## LiSbO₂ (space group P4mm)
MACE-MPA-0+D3(BJ) (machine-learned potential) results
remark: doubtful: it relaxed to a cell whose proportions differ from the given one's by over 8%
cell volume per atom: 15.1 Å³ per atom

## MgHg₃Se₂Te₂ (space group P3m1)
PET-OMat-S (machine-learned potential) results
cell volume per atom: 33.1 Å³ per atom

## ZnO (space group P4/nmm)
PBE+D3(BJ) results
cell volume per atom: 13.4 Å³ per atom
lab value: ZnO (P63mc): volume = 11.80 Å³/atom (diffraction)

## SiC (space group P6₃/mmc)
DFT-PBEsol results
cell volume per atom: 8.4 Å³ per atom
lab value: SiC (R3m): volume = 10.33 Å³/atom (diffraction)

## TaNb₂C₃ (space group P3̄m1), -0.8% biaxial strain in the (0001) plane
MACE-MPA-0 (machine-learned potential) results
cell volume per atom: 11.3 Å³ per atom

## Mo₄SSe₇ (space group P3m1), -0.8% biaxial strain in the (0001) plane
SevenNet-l3i5+D3(BJ) (machine-learned potential) results
cell volume per atom: 19.4 Å³ per atom

## CuO (space group Fm3̄m)
DFT-PBEsol results
cell volume per atom: 9.1 Å³ per atom
lab value: CuO (C2/c): volume = 10.13 Å³/atom (diffraction)

## Sn₂CGe (space group P3m1)
rev-vdW-DF2 results
cell volume per atom: 21.0 Å³ per atom